BN (space group Fmm2) by rev-vdW-DF2 => V/N 9.0 Å^3/atom; vs experiment: BN (F-43m): volume 5.91 Å³/atom (diffraction)
NbTa2AsO10 (space group Pm), external pressure of 10 GPa by GGA-PBE => V/N 12.9 Å^3/atom
Cd2SSe (space group P3m1) by PBEsol+D3 => V/N 26.1 Å^3/atom
Ta2ZrHfS8 (space group P2/m), -2% axial strain in the [010] direction by PBE+D3(BJ) => V/N 19.6 Å^3/atom
Zn3SSe2 (space group P3m1) by GGA-PBEsol => V/N 21.3 Å^3/atom
Al3ScO6 (space group R3), -0.5% (0001) biaxial strain by LDA => V/N 8.9 Å^3/atom
Pt3NiGeSi3 (space group Pm) by SevenNet-l3i5 (machine-learned potential) => V/N 14.9 Å^3/atom
NiIrRu2Si8 (space group R3m), external pressure of 20 GPa by PET-OMAD-S (machine-learned potential) => V/N 13.1 Å^3/atom
TiIrCo2 (space group P4/mmm) by LDA => V/N 11.8 Å^3/atom
WTi2 (space group I4/mmm), +1.5% biaxial strain in the (001) plane by GGA-PBEsol => V/N 16.2 Å^3/atom
MgS2 (space group R-3m) by GGA-PBE => V/N 21.5 Å^3/atom
Al6N5P (space group P3m1) by PET-OMat-S (machine-learned potential) => V/N 11.9 Å^3/atom
GaCo2Fe (space group Cmmm), +2% (001) biaxial strain by GGA-PBEsol => V/N 11.6 Å^3/atom; vs experiment: unstrained GaCo2Fe (Fm-3m): volume 11.80 Å³/atom (diffraction)
BaSrSn2S6 (space group P-6m2) by GGA-PBE => V/N 26.7 Å^3/atom
NbC (space group P6_3/mmc) by GGA-PBE => V/N 11.3 Å^3/atom; vs experiment: NbC (Fm-3m): volume 11.16 Å³/atom (diffraction)
B3 ZnO by PW91 => V/N 12.3 Å^3/atom; vs experiment: ZnO (P63mc): volume 11.90 Å³/atom (293 K, diffraction)
Pt2PdNiGe4 (space group Pm), at 4.5 GPa by PET-OMat-S (machine-learned potential) => V/N 15.6 Å^3/atom
Zn4Mn3Fe (space group P4/mmm), +2% (001) biaxial strain by GGA-PBEsol => V/N 12.7 Å^3/atom
ScAlN2 (space group C2/m), +1% biaxial strain in the (001) plane by GGA-PBEsol => V/N 10.0 Å^3/atom
WHfO5 (space group I4mm), external pressure of 3 GPa by CHGNet 0.3.0 (machine-learned potential) => V/N 18.9 Å^3/atom
Ru4GeSi3 (space group Pm) by GGA-PBEsol => V/N 13.6 Å^3/atom
Zr2PbBaO6 (space group Pmm2) by MACE-MPA-0 (machine-learned potential) => V/N 15.3 Å^3/atom
NiCo2Cu3 (space group P4/mmm) by SevenNet-l3i5 (machine-learned potential) => V/N 11.4 Å^3/atom
MoW3B8 (space group P3m1) by GGA-PBE => V/N 9.2 Å^3/atom
rock-salt TaC (space group Fm-3m) by GGA-PBEsol => V/N 11.0 Å^3/atom; vs experiment: volume 11.04 Å³/atom (diffraction)
open-framework Si (Si24) (space group Cmcm) by PET-MAD-S 1.6 (machine-learned potential) => V/N 21.8 Å^3/atom; vs experiment: Si (Fd-3m): volume 20.02 Å³/atom (diffraction)
alpha-BeO, +2.4% (0001) biaxial strain by GGA-PBE => V/N 7.3 Å^3/atom; vs experiment: unstrained BeO (P63mc): volume 6.90 Å³/atom (diffraction)
In2SrSi2 (space group I4/mmm) by PET-OMat-S (machine-learned potential) => V/N 25.1 Å^3/atom
SnZrS4 (space group P2/m) by PBE+D3(BJ) => V/N 22.3 Å^3/atom
BaSrTi2O6 (space group Fm-3m), +1% biaxial strain in the (001) plane by rigid-ion Morse (force field) => V/N 12.6 Å^3/atom
As2AlB3N6 (space group P3m1), external pressure of 8 GPa by GFN1-xTB (tight binding) => V/N 9.5 Å^3/atom
PdCoHfSi2 (space group Cmme) by GGA-PBEsol => V/N 14.1 Å^3/atom